DFT results

* Ta5NbC6 (space group Pmmm): PBEsol volume 11.0 Å3/atom
* orthorhombic CrSBr (space group #59): r2SCAN+rVV10 cell parameter a 3.527 Å, unit cell dimension b 4.744 Å, unit-cell edge length c 7.961 Å, ρ_calc 4.087 g cm⁻³, average nearest-neighbor distance ⟨d_NN⟩ 2.428 Å, average spacing between neighboring layers 7.961 Å; vs experiment: a = 3.5, b = 4.78 Å (FeOCl-type layered, powder, X-ray pair distribution function refinement, on the paper's own axes), density 4.148 g/cm³ (single crystal, 100 K, X-ray density, single-crystal X-ray diffraction)
* rhombohedral Ga2O3(11-20) surface (space group #148), thickness t = 5.1 Å: PBE+D3 IP 7.18 eV
* Cu, film, in (110) orientation,, approx. thickness 10 Å, Ni instead of the outermost Cu: PBEsol work function φ 4.65 eV
* triclinic Si2AsP3O14 (space group #1): PBEsol ρ_calc 3.793 g cm⁻³, average nearest-neighbor distance ⟨d_NN⟩ 1.581 Å, cell parameter a 4.378 Å, unit cell dimension b 6.373 Å, unit-cell edge length c 7.246 Å, average distance from P to its 4 nearest neighbors 1.539 Å
* monoclinic ordered MoSe1.25S0.75 (space group #8): r2SCAN+D3(BJ) (remark: doubtful) effective mass of electrons 0.66 m_0
* Mg2ZnS3 (space group P-3m1), (11-20) surface, 3.6 Å film: PBE+D3 (remark: doubtful: it includes the strain energy of another functional's geometry) E_surf 0.77 J m⁻²
* B1 YS: r2SCAN volume 21.1 Å3/atom; vs experiment: volume 20.65 Å³/atom (diffraction)
* GaAlNP (space group P3m1), Pb substituting for Ga, 1 in 9: PBEsol cell parameter a 3.474 Å, unit-cell edge length c 5.888 Å, mean shortest interatomic distance from the doping site 2.342 Å, relative change in volume per atom 2.387 %
* Zr2CN (space group Pmmm), neutral Zr vacancy (next to 2 C and 4 N), under +3% of biaxial strain in the (100) plane ({110} on the underlying cubic axes), 32-atom cell, from the pure elements: PBEsol ΔE_f 5.53 eV
* KFe2As2 (space group I4/mmm): r2SCAN mean density of states in a window of roughly ±0.4 eV centred on E_F 0.610 states/eV per atom, spin polarization near the Fermi level -21.27 %, highest spin moment of any atom 1.406 μ_B
* triclinic ordered HfSi0.5Ge0.5O4 (space group #2): LDA effective mass of electrons 0.78 m_0